Simulation summary

Formula	Space group	Functional	Result	measured
ZnGeSe	P3m1	mBEEF	reflectivity at 589 nm 69.45 %; n(589 nm) 2.984; imaginary part of the refractive index at 589 nm 4.816; n(193 nm) 0.986; imaginary part of the refractive index at 193 nm 1.673	-
montroydite (mercury(II) oxide)	Pnma	HSE06+BSE	ground-state direct-exciton binding energy 0.383 eV	-
Li$_2$RhGa	F-43m	PBEsol	unit cell dimension a 5.945 Å; theoretical density 5.896 g cm⁻³; mean NN distance 2.574 Å; shortest Li nearest-neighbour distance 2.574 Å; longest Li bond length in the first coordination shell 2.574 Å	a = 6.032 Å
PdCo$_3$B$_2$	Fmm2	PBEsol+DMFT	largest persistent d-electron local moment in the paramagnet 0.624 μB; largest equal-time local magnetic moment of any d shell 1.536 μB; QP mass enhancement 1.893	-